When Ge0.25Si0.75 (diamond-type random alloy, Fd-3m) is measured, the highest zone-centre phonon is 502 cm⁻¹ (film, 300 K, Raman scattering). ordered Ge0.25Si0.75 (space group P-4m2) (biaxial ε_∥ = +3.6%, (100) plane) was studied in GFN1-xTB (tight binding) (remark: without LO-TO splitting), where its highest Γ-point phonon frequency equals 407 cm^-1.